Simulation summary

| compound | space group | case | method | result | experiment |
|---|---|---|---|---|---|
| GeSi₄C₄Sn | Imm2 | under biaxial strain of -1% in the (001) plane | PBE | lattice constant a 3.097 Å; lattice constant b 17.83 Å; lattice constant c 4.679 Å; density 4.520 g/cm³; mean distance to the nearest neighbour 1.982 Å; shortest distance from Si to its first shell of neighbours 1.873 Å | - |
| TaNbW₂S₈ (tantalum niobium tungsten sulfide) | Pmm2 | - | PBE+D3(BJ) | lattice constant a 3.231 Å; lattice constant b 11.96 Å; lattice constant c 5.608 Å; density 6.881 g/cm³; mean distance to the nearest neighbour 2.420 Å; shortest distance from Nb to its first shell of neighbours 2.442 Å | - |
| TaSn₂Se₆ (tantalum tin selenide) | P-3m1 | - | PBE+D3(BJ) | lattice constant a 3.709 Å; lattice constant c 18.20 Å; density 6.831 g/cm³; mean distance to the nearest neighbour 2.679 Å | - |
| Sn4SSe3 | Pm | at 2 GPa | rev-vdW-DF2 | lattice constant a 4.301 Å; lattice constant b 4.128 Å; lattice constant c 11.36 Å; density 6.125 g/cm³; mean distance to the nearest neighbour 2.724 Å; mean distance from the Sn site to its 3 nearest neighbours 2.773 Å | - |
| Pb₂Cd₂SnTe₅ (lead cadmium tin telluride) | R3m | - | r2SCAN | lattice constant a 4.469 Å; lattice constant c 54.70 Å; density 7.351 g/cm³; mean distance to the nearest neighbour 3.141 Å; shortest distance from Pb to its first shell of neighbours 3.232 Å; longest distance from Pb to its first shell of neighbours 3.244 Å | - |
| dhcp Al | P63/mmc | - | r2SCAN | lattice constant a 2.809 Å; lattice constant c 9.315 Å; density 2.817 g/cm³; mean distance to the nearest neighbour 2.809 Å; shortest distance from Al to another atom 2.809 Å | Al (fcc, Fm-3m): density = 2.69 g/cm³ (293 K) |
| CaCuP (calcium copper phosphide) | P6₃/mmc | under biaxial strain of -0.5% in the (0001) plane | r2SCAN | lattice constant a 3.994 Å; lattice constant c 7.930 Å; density 4.080 g/cm³; mean distance to the nearest neighbour 2.551 Å; shortest distance from Ca to its first shell of neighbours 3.041 Å; longest distance from Ca to its first shell of neighbours 3.041 Å | unstrained CaCuP (P63/mmc): a = 4.055 Å (X-ray diffraction) |
| Na₅LiSe₆ (sodium lithium selenide) | P-62m | under uniaxial strain of -0.8% in the [001] direction | PBEsol | lattice constant a 7.854 Å; lattice constant c 5.491 Å; density 3.392 g/cm³; mean distance to the nearest neighbour 2.701 Å; shortest distance from Na to its first shell of neighbours 2.939 Å; longest distance from Na to its first shell of neighbours 3.073 Å | - |